{"formula": "Zn3CdS4", "sg": "Pmn21, no. 31", "case": "(010) facet, 13.4 Å film", "xc": "LDA", "calculated band gap [eV]": 1.7, "experiment": "Cd0.25Zn0.75S (alloy, P63mc): band gap 3.2 eV (film, optical absorption)"}